Q: What does DFT-r2SCAN give for SnPtCa (Pnma, #62)?
A: The theoretical E_gap is 0.00 eV.

Task: estimate the PBEsol, with the gap widened to HSE06's result for CoSbS (P213, #198).
Answer: ε∞ (scissor-corrected to the HSE06 gap) 20.4 and static relative permittivity εr with the bandgap opened to match HSE06 30.6

Task: estimate the PBEsol, with HSE06's band energies result for InSiO3 (P-31m).
Answer: share of electron resistivity from LA and TA phonon scattering (nearest 5%) 0.00 %, electron momentum scattering time 34 fs, μn from full matrix elements, maximum over axes 210 cm² V⁻¹ s⁻¹, absolute value of the Seebeck coefficient S at n = 10¹⁸ cm⁻³ (n-type, same model) 310 μV/K, conduction-band density-of-states mass from the HSE06 band structure 0.36 m0 and μe ⊥ c (tetragonal, trigonal or hexagonal) 140 cm² V⁻¹ s⁻¹

Task: estimate the DFT-r2SCAN result for CuGdSi2 (Cmcm, #63).
Answer: net spin moment 0.00 Bohr magnetons per atom

Q: What does Boltzmann equation in r2SCAN give for Mg4SiS6 (Cc)?
A: The fractional contribution of intermode tunnelling to κph at T = 300 K from the phonon Boltzmann equation in r2SCAN is 29.22 %, the lattice thermal conductivity anisotropy ratio κ_max/κ_min at 300 K (BTE, r2SCAN) is 1.22, the lowest directional κL at 300 K (r2SCAN, phonon BTE) is 1.14 W/(m K), the average phonon linewidth-to-frequency ratio at 300 K from the Boltzmann transport equation with r2SCAN is 3.10 %, the direction-averaged lattice contribution to the thermal conductivity at 300 K from Boltzmann transport theory at the r2SCAN level is 1.23 W/(m K) and the average lattice thermal conductivity at 300 K for a grain size of 20 nm (r2SCAN) is 0.868 W/(m K).

Q: What does DFT-r2SCAN give for PtY2Si (Amm2, #38)?
A: The current spin polarization P (majority minus minority) is 0.00 %, the lowest Drude plasma frequency in any crystal direction is 1.52 eV, the ωp (maximum over directions) is 3.70 eV, the ρ × λ is 23.5 10⁻¹⁶ Ω m², the (ρλ)_min (best transport axis) is 14.7 10⁻¹⁶ Ω m² and the ρλ along the worst axis is 62.2 10⁻¹⁶ Ω m².

Task: estimate the Meep, on r2SCAN result for beta-MoB (Cmcm).
Answer: wire-grid ER (365 nm) 27.9 dB and wire-grid pass-axis transmission (365 nm) 65 %

Task: estimate the DFT-r2SCAN result for MgBaSbF (P4/nmm, #129).
Answer: E_form -2.21 eV per atom

Task: estimate the DFT-HSE06 result for Cd2BeTe3 (Cmc21) (temperature: 300).
Answer: component of the lattice thermal conductivity tensor along c at 300 K (DFT-HSE06, BTE) 5.32 W/(m K)

Q: What does DFT-HSE06 give for ScBiO3 (R3c, #161)?
A: The frequency of the highest optical mode at Γ calculated with the HSE06 hybrid functional, neglecting LO–TO splitting is 680 cm⁻¹, the maximum IR mode intensity calculated with HSE06 is 1341 km/mol per formula unit, the HSE06 total integrated infrared absorption intensity per unit volume is 79.52 km/mol per Å³ and the strongest IR line intensity normalized to the sum of all IR intensities, calculated with HSE06 is 24 %.

Q: What does r2SCAN+U give for Cu3MgV4O14 (P1) (remark: the magnetic order is undecided)?
A: The net spin moment is 0.05 Bohr magnetons per atom.

Task: estimate the r2SCAN+U result for Rb2VO3 (Cmcm) (remark: without scattering by spins).
Answer: κL along a at 300 K (BTE, r2SCAN+U) 1.47 W/(m K), lattice contribution to the thermal conductivity along b at 300 K (Peierls–Boltzmann equation, r2SCAN with a Hubbard U correction) 1.60 W/(m K), c-axis lattice thermal conductivity at 300 K from the Boltzmann transport equation with r2SCAN+U 5.84 W/(m K), lattice thermal conductivity along the most conductive direction at 300 K (BTE, r2SCAN+U) 5.84 W/(m K) and average lattice thermal conductivity of the isotopically pure crystal at 300 K (BTE, r2SCAN+U) 2.98 W/(m K)

Q: What does a fit to the RPA's screening (on r2SCAN's bands) give for BeYKF6 (P21/m, #11)?
A: The inverse screening radius is 1.47 Å⁻¹.

Task: estimate the DFT-r2SCAN result for Al2Ag4Y (I4/mmm, #139).
Answer: atomic volume 18.3 Å³/atom

Task: estimate the r2SCAN, from the optical spectrum result for Hf4SiN3 (P63/mmc).
Answer: free-carrier plasma frequency ωp 4.78 eV

Q: What does r2SCAN+D4 give for Nd(C4H10O4)Cl3·6H2O (P-1)?
A: The atomic volume is 9.4 Å³/atom.
Experiment gives it a volume of 9.65 Å³/atom (293 K, diffraction).

Task: estimate the DFT-HSE06 result for Bi2FeO6 (P21/m).
Answer: theoretical direct gap Eg^dir 2.30 eV

Task: estimate the DFT-r2SCAN result for a (021)-oriented surface of SrGe2O5 (Pbam, #55).
Answer: E_surf 0.97 J/m2

Task: estimate the r2SCAN+rVV10 result for BaO4 (C2/c, #15).
Answer: atomic volume 14.1 Å³/atom

Task: estimate the DFT-r2SCAN result for a (110)-oriented surface of MnMo5 (P4/mmm, #123).
Answer: E_surf 2.77 J/m2

Q: What does Meep, on r2SCAN give for Ir2Sc6O (Fm-3m, #225)?
A: The wire grid polarizer contrast ratio at 248 nm is 24.7 dB and the WGP transmittance at 248 nm is 45 %.

Task: estimate the DFT-r2SCAN result for SnRuSc (I4/mmm, #139).
Answer: width of the spectral range with hyperbolic behavior 0.01 eV, chroma 6, color coordinate L* 78, a* value -6, b* color value (+ yellow, − blue) 2 and plasma energy (minimum over polarisation directions) 1.60 eV

Task: estimate the r2SCAN+rVV10 result for Cr3Ta2Si (P63/mmc, #194).
Answer: atomic volume 13.5 Å³/atom

Task: estimate the Meep, on r2SCAN with the gap of HSE06 result for Mo2Gd5O12 (C2/m, #12).
Answer: wire-grid ER (193 nm) 19.9 dB and wire-grid pass-axis transmission (193 nm) 36 %

Q: What does r2SCAN+rVV10 give for the (001) surface of Hg3ZnTe4 (I-42m)?
A: The E_surf is 0.26 J/m2.

Q: What does DFT-r2SCAN give for In3PTe3 (R3m, #160) (without spin polarization)?
A: The E_form is -0.40 eV per atom.

Task: estimate the r2SCAN+D4 result for SbTe (P-3m1, #164).
Answer: atomic volume 32.7 Å³/atom

Q: What does DFT-r2SCAN give for a (105)-oriented surface of Bi4La5Se (Immm, #71)?
A: The E_surf is 0.50 J/m2.

Task: estimate the r2SCAN+rVV10 result for ZnCu2SiTe2S2 (C2, #5).
Answer: κL along the highest-κ direction at 300 K (r2SCAN, BTE) 6.37 W/(m K) and isotope effect P = κ_pure/κ_nat − 1 on the lattice thermal conductivity at 300 K in vdW-corrected r2SCAN 1.76 %

Task: estimate the r2SCAN+rVV10 result for In2BiS4 (Imma, #74).
Answer: net spin moment 0.00 Bohr magnetons per atom

Task: estimate the Boltzmann equation in r2SCAN+U result for SrCaCrP2O8 (P-1, #2).
Answer: κC/(κP + κC) at T = 300 K (r2SCAN+U phonon BTE) 18.00 % and average frequency-normalised phonon broadening at 300 K from r2SCAN+U Boltzmann transport calculations 2.30 %

Task: estimate the DFT-HSE06 result for CoHo3O6 (Cmc21, #36) (remark: 4f levels left out).
Answer: theoretical E_gap 3.28 eV